Q: What does LDA (VWN) give for Pb2AlTaO6 (space group #123) (remark: doubtful)?
A: The conduction-band effective mass is 0.41 mₑ.

As measured, unstrained MoPt2 (Immm) has a volume of 15.06 Å³/atom (diffraction).
Task: estimate the MEAM (force field) result for MoPt2 (space group #71) ((010) in-plane biaxial strain of -1%).
Answer: volume per atom 14.8 Å³ per atom

Experimentally, ZnS (10-layer polytype, P63mc) has a volume of 19.76 Å³/atom (diffraction).
Q: What does r2SCAN+SOC give for ZnS (space group #156)?
A: The volume per atom is 19.6 Å³ per atom.

Task: estimate the TM result for MnGe2 (space group #123) (non-spin-polarized) (remark: doubtful: it includes the strain energy of another functional's geometry).
Answer: energy referenced to the solution from a ferromagnetic initial guess 75.92 meV per Mn atom